HSE06 gives trigonal Nb4O15Sr5 (#164) a volume of 13.3 Å³ per atom. Measurements on Nb4O15Sr5 (P-3c1) find a volume of 13.30 Å³/atom (293 K, diffraction). HSE06 gives tetragonal Na2O4RbSb (#121) a volume of 17.3 Å³ per atom. r2SCAN predicts that monoclinic C4HfMoNb2 (#12) has a volume of 11.3 Å³ per atom. MACE-MPA-0 (machine-learned potential) gives hexagonal dinickel silicide (#189) a volume of 11.0 Å³ per atom. Measurements on Ni2Si (P63/mmc) find a volume of 10.51 Å³/atom (diffraction). r2SCAN gives Zn4Al3InN4O4 (P1) a volume of 11.7 Å³ per atom. r²SCAN+D3(BJ) predicts that monoclinic Ag4Zr (#12) has a volume of 17.8 Å³ per atom. PBEsol predicts that orthorhombic Fe2Ir (#63) (remark: not the ground state; doubtful) has a volume of 11.5 Å³ per atom. HISS predicts that Sc8Sn2Se3S3 (C2/m) has a volume of 20.4 Å³ per atom. PET-MAD-S 1.6+D3(BJ) (machine-learned potential) gives AtCl3 (Cmc21) a volume of 30.7 Å³ per atom. r2SCAN predicts that trigonal AgAl3Cu4 (#156) has a volume of 13.8 Å³ per atom. r2SCAN gives monoclinic Au2Pb2Sn2Sr3 (#8) a volume of 29.7 Å³ per atom. mBEEF gives rhombohedral CrRbSe2 (#160) a volume of 25.2 Å³ per atom. PET-MAD-S 1.6 (machine-learned potential) predicts that Cd3S2Te (Fdd2) has a volume of 28.3 Å³ per atom. PBEsol predicts that tetragonal BFe2SiY (#107) (remark: doubtful: it relaxed to a cell whose proportions differ from the given one's by over 8%) has a volume of 12.8 Å³ per atom. PBEsol predicts that orthorhombic ordered Hf0.5Ti0.5MoN (#74) has a volume of 12.3 Å³ per atom. rMS-RPBEl predicts that tetragonal ordered Cs2Ba0.5Sr0.5CdAs2 (#121) has a volume of 39.5 Å³ per atom. Stillinger-Weber (force field) gives orthorhombic ordered Hg0.6Zn0.4Te (#44) a volume of 31.5 Å³ per atom. r2SCAN gives hexagonal Ga3RhY2 (#194) a volume of 18.7 Å³ per atom. r2SCAN gives monoclinic Cl4F2Rb2V (#12) a volume of 25.6 Å³ per atom. r²SCAN+SOC gives orthorhombic AgAuIn4Yb2 (#38) a volume of 23.1 Å³ per atom. HSE06 predicts that tetragonal Cu4NiRh (#123) has a volume of 12.0 Å³ per atom. PBEsol predicts that Au6MgCu7 (Amm2) has a volume of 14.2 Å³ per atom. PBEsol gives TiNbRh6In4 (I4/mmm) a volume of 16.0 Å³ per atom. HSE06 predicts that orthorhombic dilithium peroxide (#62) has a volume of 8.1 Å³ per atom. In the lab, LiO (P63/mmc) shows a volume of 8.47 Å³/atom (diffraction). PBEsol predicts that TaW (R3) has a volume of 16.9 Å³ per atom. PET-OMat-S (machine-learned potential) gives BaCaMn2O5 (P4/mmm) (remark: not the ground state) a volume of 13.2 Å³ per atom. HSE06 gives monoclinic Ba3Pb4Zn2 (#12) a volume of 34.9 Å³ per atom. PBEsol gives tetragonal Co2CuTi2 (#127) a volume of 12.7 Å³ per atom. MACE-MPA-0 (machine-learned potential) gives orthorhombic BaGeMg (#62) a volume of 29.1 Å³ per atom. Measurements on BaGeMg (P4/nmm) find a volume of 28.42 Å³/atom (diffraction). r2SCAN gives cubic S8Sb4Si (#216) a volume of 25.8 Å³ per atom. PET-OMAD-S (machine-learned potential) gives monoclinic MgPb7S7Se (#8) a volume of 25.1 Å³ per atom. MACE-MPA-0 (machine-learned potential) gives tetragonal Ga5PtRh4 (#123) a volume of 14.2 Å³ per atom.